Calculated properties

Task: estimate the rev-vdW-DF2 result for tetragonal CuTl3Sb2Te2 (P-4m2).
Answer: average volume per atom 36.2 A^3/atom

Q: What does r2SCAN+SOC give for tetragonal ZrTi2CdIn2 (I4/mmm)?
A: The average volume per atom is 19.7 A^3/atom.

Task: estimate the Stillinger-Weber (force field) result for Cd4Hg2Se2TeS3 (C2).
Answer: average volume per atom 27.3 A^3/atom

Q: What does HSE03 give for orthorhombic Nb5Zn (Cmmm)?
A: The average volume per atom is 17.3 A^3/atom.

Q: What does r2SCAN+rVV10+SOC give for rhombohedral Mg2Zn3S4Te (R3m) (biaxial ε_∥ = -1.5%, (0001) plane)?
A: The average volume per atom is 21.9 A^3/atom.

Task: estimate the HSE result for tetragonal TiNiCu2 (P4/nmm).
Answer: average volume per atom 12.6 A^3/atom

Task: estimate the MACE-MPA-0 (machine-learned potential) result for tetragonal PtNi2Al (I-4m2).
Answer: average volume per atom 12.6 A^3/atom

Q: What does DFT-LDA give for monoclinic Pb2CdSn3Te6 (C2/m)?
A: The average volume per atom is 30.6 A^3/atom.

Q: What does r²SCAN give for hexagonal BaO (P63/mmc) (under 6 GPa pressure)?
A: The average volume per atom is 22.9 A^3/atom.

Task: estimate the r2SCAN+D3(BJ) result for rhombohedral Sr2P (R-3m).
Answer: average volume per atom 41.8 A^3/atom

Task: estimate the r²SCAN result for tetragonal BaSrCuO2Se (I4/mmm).
Answer: average volume per atom 19.0 A^3/atom

Q: What does PET-MAD-S 1.6 (machine-learned potential) give for rhombohedral PdSnF6 (R-3)?
A: The average volume per atom is 14.1 A^3/atom.

Q: What does HSE give for In2NSb (P3m1)?
A: The average volume per atom is 22.7 A^3/atom.

Task: estimate the r²SCAN result for Rb2PdF3Cl (Amm2).
Answer: average volume per atom 22.4 A^3/atom

As measured, Sr3PbO (Pm-3m) has a volume of 27.32 Å³/atom (diffraction).
Task: estimate the optB88-vdW result for inverse perovskite Sr3PbO.
Answer: average volume per atom 27.6 A^3/atom

Q: What does r²SCAN give for orthorhombic ScGaAlN3 (Imm2) (biaxial ε_∥ = -3%, (001) plane)?
A: The average volume per atom is 9.3 A^3/atom.